DFT results

1. rhombohedral PbSnTe2 (R3m): r2SCAN theoretical band gap Eg 0.56 eV
2. trigonal ordered CrCoSi0.5Ge0.5 (P-3m1), 4/4 superlattice: PBEsol theoretical band gap Eg 0.00 eV
3. tetragonal Sc4Hf2TlIn (P4/mmm), 3/3 superlattice: HISS theoretical band gap Eg 0.00 eV
4. monoclinic Mg3Cd3S2Te4 (Cm): revTPSS theoretical band gap Eg 1.33 eV
5. NbAs2 (C2/m): r2SCAN theoretical band gap Eg 0.00 eV; vs experiment: band gap = 0 eV (a metal, no gap)
6. tetragonal Rh4Cu (I4/mmm): r2SCAN theoretical band gap Eg 0.00 eV
7. orthorhombic SiC (Cmmm): GFN1-xTB (tight binding) theoretical band gap Eg 0.00 eV; vs experiment: SiC (2H, P63mc): band gap = 3.3 eV (indirect)
8. tetragonal ordered BaMg2Zn0.5Cd0.5Au (P4mm), 1/1 superlattice: r2SCAN theoretical band gap Eg 0.00 eV